Calculations on intermetallic Pd2PtAl [P4/mmm, #123] with DFT (LDA) yield a min. optical phonon freq. at Γ (imag. as negative) of 107.9 cm^-1.

Calculations on Zr2AlC (zirconium aluminum carbide) [R3m, #160] with HSE03 yield a computed energy band gap of 0.00 eV.

With hybrid DFT (HSE06), we obtain for Ta3Au2 [I4/mmm] a cell volume per atom of 17.5 Å³ per atom.

Calculations on Sr3PbO4 (strontium lead oxide) [Amm2, #38] with N12-SX yield a cell volume per atom of 17.6 Å³ per atom.

Calculations on Cs2SnCl2I2 [I4/mmm, #139] ((100) plane strained biaxially by +0.8%) with HISS+SOC yield a computed energy band gap of 2.13 eV. In the lab, unstrained Cs2SnCl2I2 (I4/mmm) shows an optical gap of 2.62 eV.

With DFT (r2SCAN), we obtain for Mo4GeC2Sb [P-6m2] an E_form of -0.02 eV atom⁻¹.

Calculations on Mg2Mn2SeTe3 [P-4m2, #115] with DFT (LDA) (remark: not the ground state) yield a cell volume per atom of 29.7 Å³ per atom.

With DFT (r2SCAN), we obtain for intermetallic Co2RuSn [Fm-3m, #225] a cell volume per atom of 14.0 Å³ per atom.

Calculations on Fr4ZnP2 [R-3m] with optB86b-vdW yield an E_form of -0.37 eV atom⁻¹.

Calculations on intermetallic CuIr3 [Cmmm, #65] (under uniaxial strain of +2.4% in the [100] direction) with DFT (PBEsol) yield a longest center-to-vertex distance in the Cu coordination polyhedron of 2.720 angstrom and a mean transverse strain ε_trans of -0.748 %.

Calculations on Ga2TeS [P63mc, #186] ((0001) plane strained biaxially by +0.8%) with rVV10 (remark: without LO-TO splitting) yield a highest phonon wavenumber at q = 0 (without LO–TO splitting) of 281 cm^-1.

Calculations on WVGeSi3 [Cm, #8] with PET-OMAD-S (machine-learned potential) yield a min. optical phonon freq. at Γ (imag. as negative) of 166.5 cm^-1.

With PET-OMAD-S (machine-learned potential), we obtain for V6PdSi (vanadium palladium silicide) [Pm-3, #200] a VRH shear modulus G of 90.40 GPa, a Young's modulus (Voigt–Reuss–Hill average) of 235.1 GPa, a single-crystal elastic constant C11 of 342.2 GPa, a single-crystal elastic constant C12 of 123.5 GPa, a single-crystal elastic constant C44 of 79.59 GPa and a Poisson's ratio (Hill) of 0.300.

With DFT (r2SCAN), we obtain for ZrNbMo [P3m1] a density of states within about 0.2 eV of the Fermi energy of 0.985 states/eV per atom, an average vF of 4.223 10⁵ m/s, a Drude plasma energy ħω_p averaged over directions of 5.861 eV, a ħω_p,ab of 5.461 eV, a c-axis Drude plasma frequency of 6.589 eV and a direction-averaged resistivity scaling figure of merit (ρ0λ) of 7.948 10⁻¹⁶ Ω m².

With DFT (PBEsol), we obtain for Be2HF3 [C2, #5] a polycrystalline P-wave velocity of 4.450 km/s, a polycrystalline transverse sound velocity of 3.002 km/s and an elastic-constant Debye temperature TD of 426.8 K.

Calculations on AlB2P2As [I-4m2, #119] ((100) plane strained biaxially by +3%) with PBEsol+D3(BJ)+SOC yield a computed energy band gap of 0.32 eV.

Calculations on RuSi2 [I4/mcm] with PET-OMat-S (machine-learned potential) yield a cell volume per atom of 14.2 Å³ per atom.

Calculations on omega-phase Nb (under uniaxial strain of +3% in the [1-100] direction) with PET-OMAD-S (machine-learned potential) yield a strain-induced change in total energy of 6.261 meV per atom and an applied uniaxial stress (σ > 0 for tension) of 3.675 GPa.

With PET-OMAD-S (machine-learned potential), we obtain for Al5PSb4 [I-4, #82] ((001) plane strained biaxially by -2.4%) a directionally averaged lattice thermal conductivity κL at room temperature of 20.56 W/(m·K), a lattice thermal conductivity perpendicular to the c axis at room temperature of 20.58 W/(m·K), a lattice thermal conductivity parallel to c (300 K) of 20.52 W/(m·K) and an average κL at room temperature (isotopically pure) of 20.79 W/(m·K).

Calculations on SrCrF6 (strontium chromium fluoride) [R-3, #148] with DFT (r2SCAN) yield an E_form of -3.33 eV atom⁻¹.

With hybrid DFT (HSE06), we obtain for LaCu3B [Pm-3m] a density of states within about 0.2 eV of the Fermi energy of 0.486 states/eV per atom.

Calculations on MgZr3O [Pm-3m] with hybrid DFT (HSE06) yield a cell volume per atom of 18.1 Å³ per atom.

With HISS, we obtain for Mg2Pb4S3Se3 [Cm, #8] a computed energy band gap of 1.25 eV.

Calculations on La4HfZr3Ge4 (lanthanum hafnium zirconium germanide) [C2/m, #12] with DFT (r2SCAN) yield a density of states within about 0.4 eV of the Fermi energy of 1.186 states/eV per atom, a largest normal-mode wavenumber at the simulation cell's Brillouin-zone center of 202.7 cm^-1 and an enthalpy of mixing ΔH_mix from the I4/mmm end members LaZrGe and LaHfGe of 0.437 meV per atom.

Calculations on Cs2K3NaH4F2 [C2] (+1.5% biaxial strain in the (001) plane, other dimensions held) with hybrid DFT (HSE06) yield a computed smallest valence-to-conduction band gap at the same k-point of 4.258 eV.

With SevenNet-0 (machine-learned potential), we obtain for TiNiGe (titanium nickel germanide) [P-6m2, #187] (cell parameters taken from TiIrGe) a min. optical phonon freq. at Γ (imag. as negative) of 105.8 cm^-1.

Calculations on Ga3P2As [I-4m2] (-1% biaxial strain in the (001) plane) with SCAN yield a strain-induced change in total energy of 1.813 meV per atom and a mean biaxial stress (tension positive) of -1.502 GPa.

With OFR2, we obtain for alpha-W a cell volume per atom of 15.8 Å³ per atom. As measured, W (Im-3m) has a volume of 15.85 Å³/atom (298 K, diffraction).

Calculations on WRuPtPd [Pmmm] with DFT (PBEsol) yield a cell volume per atom of 14.5 Å³ per atom.

With DFT (r2SCAN), we obtain for SrCaMnSeO6 [I-4, #82] (remark: not the ground state) a largest normal-mode wavenumber at the simulation cell's Brillouin-zone center of 595.4 cm^-1 and a largest local spin magnetic moment μ_spin of 2.742 μB.

With DFT (PBEsol), we obtain for TiIrFeGe (titanium iridium iron germanide) [I-4m2, #119] a cell volume per atom of 13.1 Å³ per atom.

With DFT (r2SCAN), we obtain for zinc-blende CdSe [F-43m, #216] ((111) plane strained biaxially by +3%) a lattice parameter a of 6.209 angstrom, a density of 5.321 g/cm3, a mean nearest-neighbour distance of 2.668 angstrom, a d_min(Cd–first shell) of 2.668 angstrom, a longest center-to-vertex distance in the Cd coordination polyhedron of 2.697 angstrom and a relative change in the (111) interplanar spacing of -2.645 %. In experiments on unstrained CdSe (zinc blende, F-43m), the density is 5.66 g/cm³. In experiments on unstrained CdSe (zincblende, F-43m), a = 6.082 Å (300 K).